Calculated properties

With Stillinger-Weber (force field), we obtain for 4H-zinc sulfide in P6_3mc ((0001) plane strained biaxially by +1.2%) a volume of 20 Å³/atom. In experiments on unstrained ZnS (4-layer polytype, P63mc), the volume is 19.81 Å³/atom (diffraction).
With PBEsol, we obtain for WMoSi4 in Cmme (+2% biaxial strain in the (010) plane) a longest distance from W to its first shell of neighbours of 2.647 Å and a strain normal to the (010) plane of -0.675 %.
Calculations on fcc cobalt with PBE yield a bulk modulus of 215 GPa. As measured, it has a bulk modulus of 182 GPa (300 K).
With PET-OMat-S (machine-learned potential), we obtain for Sc5FeN6 in P-3m1 (remark: without LO-TO splitting) a top optical phonon of 641 cm-1.
Calculations on MgCdAsCl in P-6m2 with PET-OMAD-S (machine-learned potential) yield a volume of 25 Å³/atom.
Calculations on Tl2CdGeTe4 in I-42m with PBE (remark: doubtful: it includes the strain energy of another functional's geometry) yield an energy of formation of -0.2 eV/atom.
Calculations on Sn2Ge3SSe4 in Cm with PBEsol yield a volume of 23 Å³/atom.
With LDA (VWN), we obtain for SbBa3N in P63/mmc (on the lattice of LiBa3N) a calculated smallest direct gap of 0.410 eV.
With MACE-MPA-0+D3(BJ) (machine-learned potential), we obtain for α-cristobalite silica ([110], [001] shear strain component = +2.25%) (remark: without LO-TO splitting) a top optical phonon of 1146 cm-1. Measurements on unstrained SiO2 (P41212) find a highest zone-centre phonon of 1196 cm⁻¹ (powder, infrared spectroscopy).
Calculations on Zn2STe in R3m (uniaxially strained by +2.25% along [0001], zero transverse strain) with Stillinger-Weber (force field) (remark: without LO-TO splitting) yield a top optical phonon of 411 cm-1.
With LDA, we obtain for zinc-blende AlP in F-43m a calculated band gap of 1.4 eV. As measured, it has a band gap of 2.45 eV (300 K, indirect).
Calculations on MnFeAl2 in P4/mmm with PBEsol yield a density of states within about 0.2 eV of the Fermi level of 0.797 states/eV per atom, a mean Fermi velocity of 2.659 10⁵ m/s, a spin polarisation near the Fermi level of -61.21 % and a largest spin moment on one atom of 2.115 μB.
Calculations on WReS2Te2 in P3m1 with PBE+D3(BJ) yield an energy of formation of -0.3 eV/atom.
With WC, we obtain for RuNiPt2 in P4/mmm (remark: doubtful: it includes the strain energy of another functional's geometry) an energy of formation of 0.1 eV/atom.
With PBEsol, we obtain for L12 scandium trialuminide a density of 3.105 g/cm³, a mean distance to the nearest neighbour of 2.877 Å, a lattice constant a of 4.068 Å and a mean distance from the Al site to its 12 nearest neighbours of 2.877 Å. As measured, it has a density of 3.032 g/cm³ (X-ray density) and a = 4.103 Å (L12 ordered cubic, 300 K).
Calculations on PbHfO3 in Pm-3m (on the lattice of PbTiO3) with r2SCAN yield a hole mass (harmonic mean over directions) of 0.418 m_e, a shear modulus (Hill average) of 131.2 GPa, a Young's modulus (Hill average) of 345.9 GPa, an elastic constant C11 of 621.1 GPa and an elastic constant C12 of 165.4 GPa.
With HSE06, we obtain for an atomically thin sheet of gallium nitride (GaN) a calculated band gap of 3.4 eV.
Calculations on hexagonal zinc telluride in P6_3mc with PBEsol+D3 yield an elastic constant C33 of 101.1 GPa and an elastic constant C44 of 17.27 GPa.
With r2SCAN, we obtain for Ba2HfZrP4 in P4mm ((001) plane strained biaxially by +2%) (remark: doubtful) a density of states within about 0.2 eV of the Fermi level of 0.065 states/eV per atom.
With WC, we obtain for PtAu in R-3m (remark: doubtful: it includes the strain energy of another functional's geometry) an energy relative to the P-6m2 structure of -19.65 meV/atom.
With PBEsol, we obtain for PdRuCo8 in P2/m ((010) plane strained biaxially by -1%) a net moment of 1.3 μB/atom.
Calculations on MnP in P63/mmc with PBEsol (remark: not the ground state; doubtful: it relaxed to a cell whose proportions differ from the given one's by over 8%) yield a density of states within about 0.2 eV of the Fermi level of 0.787 states/eV per atom, a mean Fermi velocity of 3.217 10⁵ m/s, a spin polarisation near the Fermi level of 7.62 % and a largest spin moment on one atom of 1.210 μB. As measured, MnP (Pnma) has an ordered moment of 1.29 μB (for Mn).
Calculations on geversite (platinum diantimonide) with PBEsol yield a lowest optical phonon at the zone centre (negative if imaginary) of 74.01 cm⁻¹.
With LDA, we obtain for an atomically thin sheet of Ge2PBr (isotropic in-plane strain of +1%) an ionization energy of 5.8 eV.